{"formula": "Ga6TeSe2S3", "case": "sheet", "xc": "PBEsol", "remark": "doubtful", "conduction band minimum below the vacuum level [eV]": 4.2}
{"formula": "SrPbRu2O6", "sg": "#225", "xc": "PBE", "remark": "doubtful", "net spin moment [μB per atom]": 0.4}
{"formula": "Sn (tin)", "sg": "#194", "xc": "LDA", "remark": "without LO-TO splitting", "highest Γ-point phonon frequency [1/cm]": 196, "observed": "Sn (β-Sn, I41/amd): highest zone-centre phonon = 126.6 cm⁻¹ (Γ5 mode, zero-pressure value of fit to pressure data, Raman spectroscopy)"}
{"formula": "alpha-quartz silica", "sg": "#152", "case": "-3% equibiaxial strain in (0001), other strain components zero", "xc": "PBEsol", "calculated smallest direct gap [eV]": 6.088, "observed": "unstrained SiO2 (P42/mnm): optical gap = 8.75 eV (single crystal, 290 K, optical absorption threshold)"}
{"formula": "CdSiTe2", "sg": "#187", "xc": "rSCAN", "remark": "doubtful", "density of states N(E) averaged over approximately E_F ± 0.2 eV [states/eV per atom]": 0.188}
{"formula": "NbP (niobium phosphide)", "sg": "#109", "xc": "r2SCAN", "single-crystal elastic constant C44 [GPa]": 109.2, "Poisson's ratio (Hill)": 0.254, "v_L (polycrystal) [km/s]": 7.323, "aggregate shear-wave velocity V_S [km/s]": 4.206, "Debye temperature from elastic constants [K]": 552.8, "observed": "C44 = 109 GPa (tetragonal non-centrosymmetric, single crystal, 77 K, ultrasound pulse-echo)"}
{"formula": "NaYIr5Ag5", "sg": "#35", "case": "at 12 GPa", "xc": "PBE", "density of states N(E) averaged over approximately E_F ± 0.4 eV [states/eV per atom]": 0.607}
{"formula": "Sc3In2N5", "sg": "#139", "xc": "PBE", "single-crystal elastic constant C13 [GPa]": 118.6, "single-crystal elastic constant C33 [GPa]": 287.3, "single-crystal elastic constant C44 [GPa]": 131.0, "Poisson's ratio (Hill)": 0.233, "v_L (polycrystal) [km/s]": 7.537, "aggregate shear-wave velocity V_S [km/s]": 4.448}
{"formula": "Zr2S3Se", "sg": "#44", "xc": "MACE-MPA-0 (machine-learned potential)", "VRH shear modulus G [GPa]": 18.43, "E_Hill [GPa]": 45.66, "Poisson's ratio (Hill)": 0.239, "v_L (polycrystal) [km/s]": 3.692, "aggregate shear-wave velocity V_S [km/s]": 2.162, "Debye temperature from elastic constants [K]": 243.8}
{"formula": "TaNbBi2", "sg": "#44", "xc": "PBE", "formation energy per atom [eV per atom]": 0.4}
{"formula": "KLiNb2O6", "sg": "#155", "xc": "PBEsol", "lattice parameter a [Å]": 5.477, "lattice parameter c [Å]": 13.75, "density ρ [g/cc]": 4.574, "⟨d_NN⟩ [Å]": 2.068}
{"formula": "TiPtSe4", "sg": "#164", "xc": "r²SCAN+rVV10", "remark": "doubtful: it includes the strain energy of another functional's geometry", "formation energy per atom [eV per atom]": -0.9}
{"formula": "Fe4PtNi2", "sg": "#166", "xc": "AM05", "net spin moment [μB per atom]": 1.9}
{"formula": "CoNi2Si6", "sg": "#71", "case": "(001) in-plane biaxial strain of -1.5%", "xc": "PBEsol", "largest Si–ligand distance in the first coordination shell [Å]": 2.325, "strain perpendicular to the (001) plane [%]": 1.172}
{"formula": "CoNi", "sg": "#227", "xc": "PBEsol", "density of states N(E) averaged over approximately E_F ± 0.4 eV [states/eV per atom]": 1.199, "DOS spin polarization near E_F [%]": -63.90, "largest atomic spin magnetic moment [μ_B]": 1.598, "total energy with respect to the R-3m-ordered phase [meV atom⁻¹]": -0.282, "observed": "CoNi (alloy, Fm-3m): ordered moment = 1.8 μB (for Co, neutron diffuse scattering)"}
{"formula": "Au2CuSn3", "sg": "R-3c", "case": "at 1.5 GPa", "xc": "PBEsol", "lattice parameter a [Å]": 7.391, "lattice parameter c [Å]": 15.91, "density ρ [g/cc]": 10.77, "⟨d_NN⟩ [Å]": 2.672, "distance from copper to the closest atom in its first coordination shell [Å]": 2.589, "largest Cu–ligand distance in the first coordination shell [Å]": 2.785}